First-principles data

- La₂CoAg (space group Amm2, #38): r2SCAN net magnetic moment 0.00 μB/atom
- Cu2CrCl6 (space group P-1): r2SCAN+U+rVV10 net magnetic moment 0.00 μB/atom
- FePd₁₂Cu₃ (space group P4/mmm, #123): r2SCAN net magnetic moment 0.35 μB/atom
- Ti₈MnPd₃ (space group P4/mmm, #123): r2SCAN net magnetic moment 0.00 μB/atom
- Na₃Pu₄O₁₂ (space group P-1, #2): r2SCAN net magnetic moment 0.26 μB/atom
- CdNiIO₆ (space group P-31c, #163): r2SCAN net magnetic moment 0.00 μB/atom
- Na2Mn(CO3)2 (space group R-3): r2SCAN+U net magnetic moment 0.00 μB/atom
- weberite Na₂CuGaF₇: r2SCAN+U net magnetic moment 0.00 μB/atom
- RbCuUSe₃ (space group Cmcm, #63): r2SCAN+rVV10 net magnetic moment 0.33 μB/atom
- NbVCrFe (space group F-43m, #216): r2SCAN net magnetic moment 0.27 μB/atom
- Fe₅Ga₃ (space group Cmmm, #65): r2SCAN net magnetic moment 1.63 μB/atom
- Fe₂CuAl (space group I4/mmm, #139): r2SCAN net magnetic moment 1.26 μB/atom; vs measured: Fe2CuAl (F-43m): saturation moment per atom = 0.825 μB (polycrystal, 5 K, SQUID magnetometry at 5 T)